Calculated properties

* Na2CdGe in F-43m: LDA (remark: doubtful; without LO-TO splitting) top optical phonon 215 cm⁻¹
* Zn2HgTe3 in I-4m2: PET-OMat-S (machine-learned potential) (remark: without LO-TO splitting) top optical phonon 175 cm⁻¹
* ordered Si0.125Ge0.875 in P-43m, (111) biaxial strain, ε_∥ = +1.6%, ε_⊥ = 0: PET-OMAD-S (machine-learned potential) (remark: without LO-TO splitting) top optical phonon 361 cm⁻¹
* B2NAs in P-4m2, biaxially strained by +0.5% in the (110) plane: r2SCAN (remark: without LO-TO splitting) top optical phonon 856 cm⁻¹
* B2 MgSc in Pm-3m, ε = +2% along [110], all other strain components zero: r2SCAN (remark: without LO-TO splitting) top optical phonon 271 cm⁻¹
* PbZnSSe in R3m: PBE (remark: without LO-TO splitting) top optical phonon 279 cm⁻¹
* SrSnSe3 in P63mc: PBE (remark: without LO-TO splitting) top optical phonon 209 cm⁻¹
* W2PtNi in Pmmm, (001) biaxial strain, ε_∥ = +1.5%, ε_⊥ = 0: PET-OMat-S (machine-learned potential) (remark: without LO-TO splitting) top optical phonon 209 cm⁻¹
* Cu2InAlO4 in P-3m1: r2SCAN (remark: without LO-TO splitting) top optical phonon 762 cm⁻¹
* 2H-zinc monosulfide, +2.4% [11-20] uniaxial strain: r2SCAN (remark: without LO-TO splitting) top optical phonon 340 cm⁻¹ [measured: unstrained ZnS (F-43m): highest zone-centre phonon 278 cm⁻¹ (at 16 K, by Raman scattering)]
* ordered Si0.5Ge0.5 in Cm, P = 1.5 GPa: MACE-MPA-0 (machine-learned potential) (remark: without LO-TO splitting) top optical phonon 416 cm⁻¹ [measured: Si0.5Ge0.5 (diamond-type random alloy, Fd-3m): highest zone-centre phonon 490 cm⁻¹ (film, 300 K, Raman scattering)]
* TaNb3N4 in Pmm2, +1.5% biaxial strain in the (001) plane: PET-OMat-S (machine-learned potential) (remark: without LO-TO splitting) top optical phonon 623 cm⁻¹
* Ga2Al2Se3S in P3m1, P = 3 GPa: PBE+D3(BJ) (remark: without LO-TO splitting) top optical phonon 486 cm⁻¹
* hcp elemental cadmium in P63/mmc, +2.25% [11-20] uniaxial strain: r2SCAN (remark: without LO-TO splitting) top optical phonon 90 cm⁻¹
* CuAl3 in C2/m, -1.2% [100] uniaxial strain: MACE-MPA-0 (machine-learned potential) (remark: without LO-TO splitting) top optical phonon 320 cm⁻¹
* SnSi2Ge3 in Imm2: r2SCAN (remark: without LO-TO splitting) top optical phonon 405 cm⁻¹
* HfZrC2 in P4/mmm: PET-OMAD-S (machine-learned potential) (remark: without LO-TO splitting) top optical phonon 547 cm⁻¹
* Fe3Co3Mg2C2 in P4mm: PET-OMat-S (machine-learned potential) (remark: without LO-TO splitting) top optical phonon 680 cm⁻¹
* wurtzite gallium monoarsenide in P63mc, P = 1 GPa: bond-order (force field) (remark: without LO-TO splitting) top optical phonon 314 cm⁻¹ [measured: GaAs (P63mc): highest zone-centre phonon 267 cm⁻¹ (nanostructure, Raman scattering at room temperature)]
* rutile magnesium difluoride in P42/mnm, biaxially strained by +1.5% in the (001) plane: PBE (remark: without LO-TO splitting) top optical phonon 475 cm⁻¹ [measured: unstrained MgF2 (P42/mnm): highest zone-centre phonon 515 cm⁻¹ (polarized Raman scattering at room temperature)]
* Mg2ZnO3 in P-3m1, -1% [0001] uniaxial strain: SevenNet-0 (machine-learned potential) (remark: without LO-TO splitting) top optical phonon 597 cm⁻¹
* rutile ZnF2 in P42/mnm, +1.5% uniaxial strain along [001]: PBE (remark: without LO-TO splitting) top optical phonon 484 cm⁻¹ [measured: unstrained ZnF2 (P42/mnm): highest zone-centre phonon 522 cm⁻¹ (polarized Raman scattering at room temperature)]
* Ca2HfPbO6 in P4/mmm: MACE-MPA-0 (machine-learned potential) (remark: without LO-TO splitting) top optical phonon 768 cm⁻¹
* LaLuAl2O6 in P4/mmm: SevenNet-0 (machine-learned potential) (remark: without LO-TO splitting) top optical phonon 853 cm⁻¹
* MgTe3 in P-421m: PBE (remark: without LO-TO splitting) top optical phonon 229 cm⁻¹
* NaCl-type zinc telluride: PBEsol (remark: without LO-TO splitting) top optical phonon 91 cm⁻¹ [measured: ZnTe (zinc blende, F-43m): highest zone-centre phonon 177 cm⁻¹ (single crystal, 300 K, off-resonance Raman)]
* cubic titanium(IV) carbide, biaxially strained by +3% in the (111) plane: MEAM (force field) (remark: without LO-TO splitting) top optical phonon 692 cm⁻¹
* pretulite (scandium(III) phosphate): PET-OMAD-S (machine-learned potential) (remark: without LO-TO splitting) top optical phonon 1053 cm⁻¹
* MnFeOS in R3m: PET-OMat-S (machine-learned potential) (remark: without LO-TO splitting) top optical phonon 347 cm⁻¹
* marcasite-type ruthenium diarsenide in Pnnm, biaxially strained by +2.4% in the (001) plane: PBE (remark: without LO-TO splitting) top optical phonon 269 cm⁻¹
* CdCaF4 in Cmmm: PBE+U (remark: without LO-TO splitting) top optical phonon 425 cm⁻¹
* IrPdNi6Si8 in Pm: MACE-MPA-0 (machine-learned potential) (remark: without LO-TO splitting) top optical phonon 395 cm⁻¹